{"compound": "In2B3P4As", "space_group": "R3m", "method": "DFT (PBEsol)", "V/N [Å^3/atom]": 16.7}
{"compound": "Mo2CGe", "space_group": "R3m", "method": "r²SCAN+SOC", "V/N [Å^3/atom]": 13.2}
{"compound": "Ba2LaTaO6 (barium lanthanum tantalum oxide)", "space_group": "R-3", "system": "+0.8% axial strain in the [1-100] direction", "method": "r²SCAN-L", "V/N [Å^3/atom]": 16.2}
{"compound": "LiTlGeF6", "space_group": "P312", "method": "PET-OMat-S (machine-learned potential)", "V/N [Å^3/atom]": 16.3}
{"compound": "Ba-Ni-Sn compound BaNiSn3", "space_group": "I4mm", "system": "under biaxial strain of -2% in the (001) plane", "method": "r2SCAN meta-GGA", "V/N [Å^3/atom]": 25.0}
{"compound": "AlB2P2As", "space_group": "Imm2", "system": "at p = 2.5 GPa", "method": "rSCAN", "V/N [Å^3/atom]": 14.7}
{"compound": "Hg3Zn4Se7 (mercury zinc selenide)", "space_group": "I-4m2", "method": "DFT-LDA", "V/N [Å^3/atom]": 24.1}
{"compound": "CsCoS2 (cesium cobalt sulfide)", "space_group": "Immm", "method": "r2SCAN meta-GGA", "V/N [Å^3/atom]": 29.4}
{"compound": "Ta-Pd compound Ta3Pd2", "space_group": "I4/mmm", "method": "SevenNet-0 (machine-learned potential)", "V/N [Å^3/atom]": 17.0}
{"compound": "Ti-Ni compound TiNi", "space_group": "P4/nmm", "method": "HISS", "V/N [Å^3/atom]": 13.4, "measured": "TiNi (P21/m): volume = 13.69 Å³/atom (diffraction)"}
{"compound": "YScIn2N4 (yttrium scandium indium nitride)", "space_group": "I4/mmm", "method": "DFT (PBEsol)", "V/N [Å^3/atom]": 12.7}
{"compound": "Mg-Pd-Al compound Mg6Pd2Al", "space_group": "P-3m1", "method": "r²SCAN+SOC", "V/N [Å^3/atom]": 18.0}
{"compound": "Zr-Rh compound ZrRh5", "space_group": "P2/m", "method": "HSEsol", "V/N [Å^3/atom]": 14.2}
{"compound": "Zr-Ta-Pt compound Zr2Ta2Pt", "space_group": "I4/mmm", "method": "PET-OMAD-S (machine-learned potential)", "V/N [Å^3/atom]": 18.5}
{"compound": "AlZnAsS", "space_group": "R3m", "system": "under biaxial strain of -2.4% in the (0001) plane", "method": "WC", "V/N [Å^3/atom]": 20.8}
{"compound": "As4S3O", "space_group": "P1", "system": "under biaxial strain of +3% in the (001) plane", "method": "HSE06+D3(BJ)", "V/N [Å^3/atom]": 21.6}
{"compound": "CaAl2Te4 (calcium aluminum telluride)", "space_group": "P4/nbm", "system": "under biaxial strain of +1% in the (001) plane", "method": "DFT (PBEsol)", "V/N [Å^3/atom]": 30.7}
{"compound": "MoSi", "space_group": "Cmcm", "method": "mBEEF", "V/N [Å^3/atom]": 13.8}
{"compound": "La4SeS3Cl4", "space_group": "Pm", "method": "HSE06 hybrid DFT", "V/N [Å^3/atom]": 24.2}
{"compound": "ordered Mg0.75Zn0.25Se", "space_group": "R-3m", "system": "at p = 7.5 GPa", "method": "mBEEF", "V/N [Å^3/atom]": 18.2}
{"compound": "Hf-Ni compound Hf5Ni3", "space_group": "P4/mmm", "method": "HSE06 hybrid DFT", "V/N [Å^3/atom]": 17.6}
{"compound": "ScAlN2", "space_group": "I41/amd", "system": "-3% biaxial strain in the (110) plane", "method": "PET-OMat-S (machine-learned potential)", "V/N [Å^3/atom]": 9.7}
{"compound": "CaCuPtSi2 (calcium copper platinum silicide)", "space_group": "I-4m2", "system": "under biaxial strain of -1.2% in the (001) plane", "method": "r2SCAN meta-GGA", "V/N [Å^3/atom]": 16.5}
{"compound": "Zr6AlGa2N3 (zirconium aluminum gallium nitride)", "space_group": "C2/m", "method": "HSE06 hybrid DFT", "V/N [Å^3/atom]": 16.1}
{"compound": "Zr-Rh-In compound Zr4RhIn", "space_group": "P4/mmm", "method": "vdW-DF2", "V/N [Å^3/atom]": 22.7}
{"compound": "Mg2Pd2Sn", "space_group": "Immm", "method": "r2SCAN meta-GGA", "V/N [Å^3/atom]": 18.7}
{"compound": "AuLaSeTe", "space_group": "R-3m", "method": "r2SCAN meta-GGA", "V/N [Å^3/atom]": 30.5}
{"compound": "wurtzite CdSe", "space_group": "P63mc", "method": "DFT-LDA", "V/N [Å^3/atom]": 27.1, "measured": "volume = 28.05 Å³/atom (diffraction)"}
{"compound": "MgScZr2N (magnesium scandium zirconium nitride)", "space_group": "P4/mmm", "method": "DFT (PBEsol)", "V/N [Å^3/atom]": 17.9}
{"compound": "La-Pd-Pt compound La2PdPt", "space_group": "Amm2", "method": "DFT (PBEsol)", "V/N [Å^3/atom]": 24.4}
{"compound": "LaSb2O4I", "space_group": "P4/mmm", "method": "HSE06 hybrid DFT", "V/N [Å^3/atom]": 18.3}
{"compound": "SnCdAsSb", "space_group": "Cm", "method": "PET-OMAD-S (machine-learned potential)", "V/N [Å^3/atom]": 31.0}